First-principles data

At the DFT-PBE level, cubic CsI (remark: without LO-TO splitting) shows a maximum zone-center phonon frequency (no LO-TO splitting) of 47 1/cm. In experiments on it, the highest zone-centre phonon is 63.71 cm⁻¹ (measured phonon dispersion).
At the optB86b-vdW level, cubic AlCu (Pm-3m, cubic) (pressure: 8 GPa) shows an atomic volume of 12.4 Å³/atom. Measurements on AlCu (C2/m) at ambient pressure find a volume of 14.03 Å³/atom (diffraction).
According to DFT-r2SCAN, monoclinic Ba₂SrSn₃O₉ (P2/m, monoclinic) (constrained to the Ba₂SrTi₃O₉ lattice) (remark: doubtful) has a m_h* (harmonic average over directions) of 1.167 m_e.
At the DFT (LDA) level, monoclinic Ga₅SbSe₄Te₅ (Cm, monoclinic) shows an atomic volume of 26.1 Å³/atom.
According to DFT-PBEsol, monoclinic TaMo₃ (P2/m, monoclinic) has an atomic volume of 15.8 Å³/atom.
At the EAM (force field) level, MoCo2 (P63/mmc) shows a G_VRH of 59.48 GPa, an E_VRH of 160.2 GPa, a second-order elastic constant C11 of 273.3 GPa, a second-order elastic constant C12 of 133.4 GPa, a second-order elastic constant C13 of 121.4 GPa and a second-order elastic constant C33 of 269.7 GPa.
According to MACE-MPA-0 (machine-learned potential), monoclinic Tl₂LaLuS₄ (C2/m, monoclinic) has a softest optical mode frequency at q = 0 (negative if unstable) of 34.41 1/cm.
According to TPSS, hexagonal Zr₃Si₃N₈ (P-6, hexagonal) (-0.8% equibiaxial strain in (0001)) has a computed minimum direct energy gap of 2.186 eV.
At the GFN1-xTB (tight binding) level, anatase TiO₂ (I4₁/amd, tetragonal) (+1.6% biaxial strain in (100), no Poisson relaxation) shows a computed band-gap energy of 1.69 eV. Measurements on unstrained TiO2 (anatase, I41/amd) find a band gap of 3.23 eV.
According to PET-OMat-S (machine-learned potential), In2GaAs3 (P3m1) has an atomic volume of 27.7 Å³/atom.
At the PET-OMat-S (machine-learned potential) level, SnWO5 (Pmn21) (-1.2% uniaxial strain along [001]) shows an atomic volume of 14.5 Å³/atom.
According to DFT-PBE, orthorhombic Si₂GeO₆ (C222, orthorhombic) (pressure: 10 GPa) has an effective mass of electrons of 0.56 m_e.
According to PET-OMat-S (machine-learned potential), GaAlBi2 (R3m) has a G_VRH of 20.75 GPa, an E_VRH of 52.29 GPa, a second-order elastic constant C11 of 68.27 GPa, a second-order elastic constant C12 of 22.58 GPa, a second-order elastic constant C13 of 17.95 GPa and a second-order elastic constant C33 of 73.15 GPa.
According to PET-OMAD-S (machine-learned potential), CdCu3S2Se2 (P3m1) has a softest optical mode frequency at q = 0 (negative if unstable) of 36.09 1/cm.
According to DFT-PBEsol, tetragonal BaCd₂PAs (P4mm, tetragonal) has a ΔE_f of -0.49 eV per atom.
According to B3PW91, monoclinic ordered Ge₀.₁₂₅Si₀.₈₇₅ (Pm, monoclinic) (uniaxial [001] strain of -2.4%) has a computed band-gap energy of 1.16 eV.
At the PET-OMAD-S (machine-learned potential) level, tetragonal Ge₂SiN₄ (I-42d, tetragonal) (-2.25% biaxial strain in (100), no Poisson relaxation) shows a total energy per atom referenced to zero strain of 16.73 meV per atom and a direction-averaged in-plane stress σ_ip (positive for tension) of -11.32 GPa.
According to DFT-PBE, TiZn2 (Fd-3m) (started as R32) has a DOS near E_F (about ±0.4 eV) of 0.678 states/eV per atom, a DOS spin polarization near E_F of -12.81 % and a maximum atom-resolved spin moment of 0.689 μ_B.
At the PET-OMat-S+D3(BJ) (machine-learned potential) level, trigonal InGa₃Se₃S (P3m1, trigonal) (remark: without LO-TO splitting) shows a maximum zone-center phonon frequency (no LO-TO splitting) of 298 1/cm.
At the GFN1-xTB (tight binding) level, 3R-MoSSe (R3m, rhombohedral) (remark: doubtful: it relaxed to a cell whose proportions differ from the given one's by over 8%) shows a K_0 of 50 GPa.
At the LDA+U level, orthorhombic CuTlF₄ (Cmmm, orthorhombic) (pressure: 1 GPa) shows a DOS near E_F (about ±0.2 eV) of 0.219 states/eV per atom, a DOS spin polarization near E_F of -3.71 % and a maximum atom-resolved spin moment of 0.713 μ_B.
According to SevenNet-l3i5 (machine-learned potential), wurtzite HgTe (P63mc) (+2.4% biaxial strain in the (11-20) plane, other dimensions held) (remark: without LO-TO splitting) has a maximum zone-center phonon frequency (no LO-TO splitting) of 119 1/cm. Experiment gives HgTe (zinc blende, F-43m) a highest zone-centre phonon of 116 cm⁻¹ (film, 1.5 K, resonant Raman scattering).
According to DFT-PBE, trigonal Cd₅HgS₆ (P3m1, trigonal) has a computed minimum direct energy gap of 0.724 eV.
At the revPBE level, CdSnCu2S4 (C2) shows a DOS near E_F (about ±0.4 eV) of 0.413 states/eV per atom.
At the revTPSS level, In4Ga2P3As3 (Cm) (remark: doubtful: it includes the strain energy of another functional's geometry) shows a ΔE_f of -0.20 eV per atom.
According to DFT (LDA), orthorhombic ordered Mo₀.₇₅W₀.₂₅S₂ (Imm2, orthorhombic) has a ΔE_f of -1.17 eV per atom.
According to DFT-PBE, tetragonal TaVSe₅ (I4mm, tetragonal) (pressure: 6 GPa) has a magnetic moment of 0.00 μ_B/atom.
At the Vashishta (force field) level, zinc blende InP (uniaxial [110] strain of -1.5%) (remark: without LO-TO splitting) shows a maximum zone-center phonon frequency (no LO-TO splitting) of 326 1/cm. In the lab, unstrained InP (zinc blende, F-43m) shows a highest zone-centre phonon of 305 cm⁻¹ (single crystal, 300 K, Raman scattering).
According to DFT-PBEsol, trigonal LuInGa₂O₆ (P-3m1, trigonal) (-2% equibiaxial strain in (0001)) (remark: without LO-TO splitting) has a maximum zone-center phonon frequency (no LO-TO splitting) of 674 1/cm.
According to DFT-PBE, monoclinic ordered NbAs₀.₅P₀.₅ (Cm, monoclinic) (uniaxial [100] strain of -1.6%) has a DOS near E_F (about ±0.4 eV) of 0.276 states/eV per atom, a total energy per atom referenced to zero strain of 2.621 meV per atom and a σ_uniaxial (tensile > 0) of -3.044 GPa.
According to DFT-PBE, rhombohedral Sc₂PbZrO₆ (R32, rhombohedral) has an effective mass of electrons of 0.76 m_e.
According to SevenNet-0 (machine-learned potential), tetragonal InCrCN (P4/mmm, tetragonal) has a K_0 of 196 GPa.